Ba2SrIn3Si3H3 in R3; DFT-HSE06; volume: 23 Å³ per atom
MoIr3Pt4 in I4/mmm; LAK; volume: 15 Å³ per atom
Ru3Rh3Al2 in Pmmm; DFT-HSE06; volume: 14 Å³ per atom
PX-phase PbTiO3; DFT-PBEsol; volume: 14 Å³ per atom [experiment: volume = 14.65 Å³/atom (293 K, diffraction)]
Ru3Cu2Co7 in P3m1; DFT-PBEsol; volume: 11 Å³ per atom
B2SbAs in Cm, ε_[100] = +1%, uniaxial; WC; volume: 16 Å³ per atom
Cd2ZnSSe2 in Cmc21; DFT-r2SCAN; volume: 25 Å³ per atom
Pb4Ge7C5 in Pm, 5 GPa; DFT-r2SCAN; volume: 18 Å³ per atom
Ba2PBr in R-3m; DFT-HSE06; volume: 38 Å³ per atom
HfNiGe2 in Pmn21, +1.5% biaxial strain in the (100) plane; PET-OMAD-S (machine-learned potential); volume: 16 Å³ per atom
TeAsI in P21/m; sX-LDA; volume: 31 Å³ per atom
Cu3AuSn6 in R-3m, -3% uniaxial strain along [0001]; DFT-HSE06; volume: 22 Å³ per atom
Pb2Hg2SeTe3 in P-4m2; PET-OMAD-S (machine-learned potential); volume: 38 Å³ per atom
CH3F2NOS in P-1, biaxial ε∥ = +2%, (100) plane; r²SCAN+D4; volume: 11 Å³ per atom
WNiP in P-62m, ε_[0001] = -2.4%, uniaxial; DFT-HSE06; volume: 12 Å³ per atom
C2H5N3O3 in Cc, at 1 GPa; r²SCAN+D3(BJ); volume: 8 Å³ per atom [experiment: C2H5N3O3 (Cc) at ambient pressure: volume = 8.42 Å³/atom (77 K, diffraction)]
CaIn2O4 in R-3m; DFT (LDA); volume: 14 Å³ per atom
Co3Ni4 in I4/mmm, 4 GPa; DFT-PBEsol; volume: 10 Å³ per atom
Cd3HgZn4Se8 in R3m; DFT-HSE06; volume: 26 Å³ per atom
MgGa2 in I4/mmm; DFT-r2SCAN; volume: 18 Å³ per atom [experiment: MgGa2 (P63/mmc): volume = 19.01 Å³/atom (diffraction)]
TiCu5As in P4/mmm; PET-OMat-S (machine-learned potential); volume: 14 Å³ per atom
ordered LiCd0.5Mg0.5 in F-43m; PET-OMAD-S (machine-learned potential); volume: 19 Å³ per atom
Ti4W5 in P-3m1, biaxial ε∥ = +1%, (10-10) plane; DFT-HSE06; volume: 16 Å³ per atom
V2O5 in I4/mmm; r²SCAN+rVV10; volume: 12 Å³ per atom [experiment: V2O5 (Pmmn): volume = 12.91 Å³/atom (diffraction)]
ordered Sn0.5Ge2.5N4 in F-43m; rev-vdW-DF2; volume: 11 Å³ per atom
Ag3ClI2 in Imm2; MACE-MPA-0 (machine-learned potential); volume: 34 Å³ per atom
NaHg2AlS4 in I-42m; DFT-r2SCAN; volume: 24 Å³ per atom
CrTeO6 in P4/mmm; CHGNet 0.3.0 (machine-learned potential); volume: 13 Å³ per atom
Ag4CuIn3 in P2/m; DFT-PBEsol; volume: 18 Å³ per atom
MgHg2S3 in Cc, ε_[010] = +2.4%, uniaxial; MACE-MPA-0 (machine-learned potential); volume: 26 Å³ per atom
SrNbAsO2 in P4/mmm; DFT-r2SCAN; volume: 17 Å³ per atom
ZrTe5 in Cmcm, ε_[001] = -0.75%, uniaxial; PET-MAD-S 1.6+D3(BJ) (machine-learned potential); volume: 33 Å³ per atom